Simulation summary

formula  symmetry  method  result  experiment
CsSrH3  Pm-3m  r2SCAN  high-frequency dielectric constant ε_∞ (r2SCAN) 3.03  -
LiBO2  Pnma  r2SCAN+rVV10  V/N 9 Å³ per atom  LiBO2 (P21/c): volume 9.26 Å³/atom (diffraction)
BC2P  I-42d  r2SCAN  crystal density 3.39 g/cm3; formation energy with respect to competing phases 131 meV atom⁻¹; cohesion energy 6.31 eV/atom  -
spinel CoV2O4  -  r2SCAN  highest magnetic moment on any atom 2.35 Bohr magnetons; spontaneous magnetization 0.16 T; unsigned degree of spin polarisation at E_F 100 %; energetic preference for ferromagnetism over the lowest-lying alternative ordering -105 meV per magnetic atom  ordered moment 2.89 μB (cubic spinel, for Co, 5 K, neutron powder diffraction), saturation moment per atom 0.19 μB (spinel, 4.2 K)
CsCr2F6  C2  r2SCAN  highest magnetic moment on any atom 3.07 Bohr magnetons; spontaneous magnetization 0.00 T; energetic preference for ferromagnetism over the lowest-lying alternative ordering -6 meV per magnetic atom  -
Cr3ReB2  Pmc2_1  r2SCAN  net magnetic moment μ 0.0 Bohr magnetons per atom  -
EuTeS3  P2_1/m  r2SCAN+D3  highest magnetic moment on any atom 6.76 Bohr magnetons; spontaneous magnetization 0.64 T; unsigned degree of spin polarisation at E_F 74 %; energetic preference for ferromagnetism over the lowest-lying alternative ordering 2 meV per magnetic atom  -
CsMn2SbS  Cmcm  r2SCAN+rVV10  net magnetic moment μ 0.0 Bohr magnetons per atom  -